Computed values

| formula | space group | system | functional | remark | result | experiment |
|---|---|---|---|---|---|---|
| ScZnAlO$_4$ (scandium zinc aluminum oxide) | R3m | biaxially strained by +2% in the (0001) plane | rigid-ion Morse (force field) | - | volume 11 Å^3/atom | - |
| Co-Pd-Ni compound Co$_2$PdNi | R$\bar{3}$m | biaxially strained by -1% in the (0001) plane | PBEsol | - | net spin moment 1.0 μB/atom | - |
| ordered Sn$_{0.5}$Si$_{0.5}$C | P3m1 | - | r²SCAN | doubtful: it includes the strain energy of another functional's geometry | formation energy per atom 0.4 eV atom⁻¹ | - |
| SnNBr | - | two-dimensional structure | r²SCAN | - | ionization potential 6.6 eV | - |
| Pb$_3$Nb$_2$SnO$_9$ (lead niobium tin oxide) | Cm | at the lattice parameters of Pb$_3$Ti$_2$SnO$_9$ | SCAN | - | electronic DOS in a window of about ±0.4 eV centered on the Fermi energy 0.342 states/eV per atom | - |
| PbHfO$_3$ (lead hafnium oxide) | Amm2 | - | PBEsol | - | effective mass of electrons 0.33 m_0 | - |
| GeVCSn | R3m | - | rev-vdW-DF2 | - | computed electronic band gap 0.0 eV | - |
| Ga2AlAs3 | P3m1 | - | PBEsol+D3 | - | computed direct gap E$_g$,dir 0.872 eV | - |
| orthorhombic CaCl$_2$ | Pnnm | - | PET-OMAD-S (machine-learned potential) | - | volume 28 Å^3/atom | volume 28.09 Å³/atom (diffraction) |
| GeZr$_2$O$_6$ | C2 | - | PBE | - | computed electronic band gap 4.5 eV | - |
| LiBaP (lithium barium phosphide) | P$\bar{6}$2m | (0001) biaxial strain, ε$_∥$ = +2.4%, ε$_⊥$ = 0 | PBEsol | - | strain energy per atom 6.999 meV atom⁻¹; mean in-plane normal stress in the tension-positive convention 1.789 GPa | - |
| ordered Ba$_{0.5}$Ca$_{0.5}$Al$_{3.5}$Ga$_{0.5}$ | P2 | biaxially strained by -2% in the (010) plane | PBE | - | maximum first-shell bond length around calcium 3.558 angstrom; strain along the (010) plane normal 1.753 % | - |
| HfMoSeTe$_3$ | P3m1 | biaxially strained by +2% in the (0001) plane | rev-vdW-DF2 | - | strain along the (0001) plane normal -1.476 % | - |
| ordered ZnSnP$_{1.5}$As$_{0.5}$ | C2 | - | PET-MAD-S 1.6 (machine-learned potential) | - | bulk modulus B 64 GPa | - |
| B2 CuPd | Pm-3m | +2% biaxial strain in the (001) plane, other dimensions held | MEAM (force field) | - | strain energy per atom 10.15 meV atom⁻¹; mean in-plane normal stress in the tension-positive convention 6.067 GPa | - |
| ordered Mg$_{0.25}$Cd$_{0.5}$Zn$_{0.25}$S | I$\bar{4}$ | - | PBE | without LO-TO splitting | top zone-centre optical mode 339 1/cm | - |
| GeSb2Te4 | - | sheet | PBEsol | - | CBM depth below vacuum 4.1 eV | - |
| MgGeN$_2$ | R3m | biaxially strained by -1.6% in the (0001) plane | PBEsol | - | computed direct gap E$_g$,dir 0.348 eV | MgGeN2 (Pna21): band gap 4.28 eV (film, optical transmittance) |
| Hf$_2$MoVO$_8$ (hafnium molybdenum vanadium oxide) | Cmm2 | - | MACE-MPA-0 (machine-learned potential) | - | shear modulus (VRH average) 79.70 GPa; E$_{VRH}$ 210.1 GPa; Poisson's ratio (Voigt–Reuss–Hill average) 0.318; longitudinal sound velocity v$_l$ (polycrystalline) 6.435 km/s; polycrystalline shear wave velocity 3.325 km/s; elastic-constant Debye temperature T$_D$ 482.4 K | - |
| Sn4Ge7Si | P3m1 | +1.5% shear strain between [0001] and [11-20] | r²SCAN | - | computed electronic band gap 0.0 eV | - |
| CoNiGe | P3m1 | - | PBEsol | - | lattice parameter a 3.954 angstrom; unit-cell edge length c 4.981 angstrom; density 9.371 g/cm^3; average nearest-neighbour interatomic distance 2.355 angstrom | - |
| PbSe (lead selenide) | - | two-dimensional structure | r²SCAN | - | average in-plane Young's modulus Y$_{2D}$ 50.16 N/m | - |
| delta-Pd$_2$Al$_3$ | - | - | r²SCAN | - | volume 16 Å^3/atom | - |
| VZrS$_4$ (vanadium zirconium sulfide) | - | two-dimensional structure | PBEsol | - | average nearest-neighbour interatomic distance 2.404 angstrom; thickness between the outermost atoms 2.981 angstrom; lattice parameter a 3.406 angstrom; b 5.915 angstrom; average of the 6 shortest interatomic distances from the V site 2.381 angstrom | - |
| In2GaPAs2 | P3m1 | - | PBEsol | - | lattice parameter a 4.156 angstrom; unit-cell edge length c 10.21 angstrom; density 5.222 g/cm^3; average nearest-neighbour interatomic distance 2.506 angstrom; minimum first-shell coordination distance d$_{min}$ of In 2.539 angstrom; maximum first-shell bond length around indium 2.640 angstrom | - |
| Rb$_2$SeCl$_3$I$_3$ | R3m | under 2 GPa | PBE+D3(BJ) | - | hole conductivity effective mass (directional harmonic mean) 0.882 m_0 | - |
| Ge$_3$In$_2$O$_6$ | I4/mmm | - | AM05 | doubtful: it includes the strain energy of another functional's geometry | formation energy per atom -0.9 eV atom⁻¹ | - |
| ordered PbGe$_{0.5}$Si$_{0.5}$O$_4$ | Cmm2 | at the lattice parameters of Sn$_2$GeSiO$_8$ | HSE03 | - | computed electronic band gap 1.9 eV | - |
| ordered In$_{0.2}$Ga$_{0.8}$P$_{0.4}$Sb$_{0.6}$ | R3m | - | PBE | doubtful: it includes the strain energy of another functional's geometry | formation energy per atom -0.2 eV atom⁻¹ | - |
| K$_5$AuAs$_2$ (potassium gold arsenide) | P6$_3$/mmc | biaxially strained by -0.8% in the (10$\bar{1}$0) plane | PBEsol | - | strain energy per atom 0.631 meV atom⁻¹; mean in-plane normal stress in the tension-positive convention -0.343 GPa | - |
| SnO$_2$ (tin oxide) | P6$_2$22 | - | rigid-ion Morse (force field) | - | lowest zone-centre optic mode frequency (negative when imaginary) 22.03 1/cm | - |
| beta-cristobalite SiO$_2$ | Fd$\bar{3}$m | - | PBE | doubtful | hole conductivity effective mass (directional harmonic mean) 1.555 m_0 | - |